| crystal | space group | system | method | remark | result | measured |
|---|---|---|---|---|---|---|
| Au | Fm-3m | at 2 GPa | PW91 | - | volume 18.0 Å³/atom | Au (Fm-3m) at ambient pressure: volume 16.96 Å³/atom (diffraction) |
| RuPd$_2$NiGe$_4$ | Pm | - | DFT (PBEsol) | - | density of states within about 0.2 eV of the Fermi level 0.308 states/eV per atom | - |
| CuPt-ordered InGaAs2 | R3m | +4.5% biaxial strain in the (0001) plane, other dimensions held | PET-OMat-S (machine-learned potential) | - | energy relative to the unstrained cell 39.09 meV/atom; mean in-plane stress, positive in tension 4.657 GPa | - |
| Sc$_3$GaN$_4$ | R-3m | ε$_{biax}$ = -1.2% in the (0001) plane | DFT (PBEsol) | - | energy relative to the unstrained cell 5.171 meV/atom; mean in-plane stress, positive in tension -6.303 GPa | - |
| KYCu$_2$O$_4$ | Amm2 | - | DFT (PBE) | doubtful | magnetic moment 0.04 μB/atom | - |
| HfVS4 | P-4m2 | - | DFT (PBEsol) | - | density 5.530 g/cm³; mean distance to the nearest neighbour 2.456 Å; lattice constant a 4.196 Å; lattice constant c 6.101 Å; mean distance from the V site to its 4 nearest neighbours 2.415 Å | - |
| WPbSi$_2$O$_8$ | Pm | - | hybrid DFT (HSE06) | - | calculated smallest direct gap 2.017 eV | - |
| Ta$_2$O$_5$ | Cmmm | uniaxial strain ε = +4.5% along [100] | DFT (PBEsol) | doubtful | electron effective mass 0.39 m_e | - |
| ZrRuN$_2$ | R-3m | uniaxial strain ε = -3% along [11-20] | SevenNet-0+D3(BJ) (machine-learned potential) | without LO-TO splitting | highest zone-center phonon 433 cm-1 | - |
| cubic CaTiO$_3$ | Pm-3m | under 3 GPa | r2SCANh | - | calculated band gap 3.21 eV | CaTiO3 (perovskite) at ambient pressure: band gap 3.5 eV (approximate value) |
| Ga5AlP6 | R3 | - | PBE0@PBE | - | calculated smallest direct gap 2.801 eV | - |
| MgSnO$_2$ | P4mm | - | vdW-DF2 | - | volume 20.1 Å³/atom | - |